We ran SevenNet-0 (machine-learned potential) on hexagonal TaW₃C₂ [#194] and found that its E_f is 0.0 eV atom⁻¹.
When tetragonal calcium ferrite [#141] is calculated with MS2 (remark: doubtful: it includes the strain energy of another functional's geometry), the E_f is -2.0 eV atom⁻¹. In experiments on CaFe2O4 (Pnma), the formation enthalpy is -1480 kJ/mol, or -2.19 eV/atom (298 K, thermochemical tables).
When orthorhombic zirconium germanate [#51] is calculated with DFT-PBEsol, the E_f is -2.5 eV atom⁻¹.
We ran PBE+U on monoclinic LiMnOF₃ [#4] and found that its E_f is -2.6 eV atom⁻¹.
We ran DFT (LDA) on t-zirconia (remark: doubtful: it includes the strain energy of another functional's geometry) and found that its E_f is -3.8 eV atom⁻¹. Experimentally, ZrO2 (phase not stated) has a formation enthalpy of -1084.4 kJ/mol, or -3.7465 eV/atom.
We ran MACE-MPA-0+D3(BJ) (machine-learned potential) on rhombohedral NaLiNb₂Se₆ [#146] and found that its E_f is -0.7 eV atom⁻¹.
When monoclinic IrPt₃Ni₄Si₈ [#6] is calculated with PET-OMat-S (machine-learned potential), the E_f is -0.6 eV atom⁻¹.
We ran DFT-PBE on monoclinic Mn₁₀Fe₂InGa₃ [#6] and found that its E_f is 0.1 eV atom⁻¹.
We ran DFT-PBEsol on tetragonal Pb₂ZnH₆ [#139] and found that its E_f is 0.3 eV atom⁻¹.
When Dy2Co3NiGe4 [P-4m2] is calculated with DFT-PBE, the E_f is -0.6 eV atom⁻¹.
We ran DFT-PBE on tetragonal hafnium silicate [#115] and found that its E_f is -2.6 eV atom⁻¹. When HfSiO4 (hafnon (zircon structure), I41/amd) is measured, the formation enthalpy is -2050.6 kJ/mol, or -3.5422 eV/atom (298 K, drop solution calorimetry).
When Mn2NiAg [P4/mmm] is calculated with PET-OMat-S (machine-learned potential), the E_f is 0.1 eV atom⁻¹.
We ran rev-vdW-DF2 on rhombohedral MoReSe₄ [#160] and found that its E_f is -0.4 eV atom⁻¹.
We ran PBE+D3(BJ) on hexagonal WZrS₂Te₂ [#187] and found that its E_f is -0.7 eV atom⁻¹.
We ran PBE+U on monoclinic LiEu₂Si₃ [#12] and found that its E_f is -0.5 eV atom⁻¹.
When monoclinic Hf₄AgCu [#12] is calculated with MACE-MPA-0 (machine-learned potential), the E_f is -0.1 eV atom⁻¹.